compound, theory, "largest thermodynamic driving force for aqueous decomposition at pH 14 over the 0.6 to 1.5 V potential window, normalized per Mn atom [eV]"
ilmenite-type NiMnO₃, "derived from a Pourbaix diagram (r2SCAN+rVV10, with tabulated energies of ions and oxides)", 0.75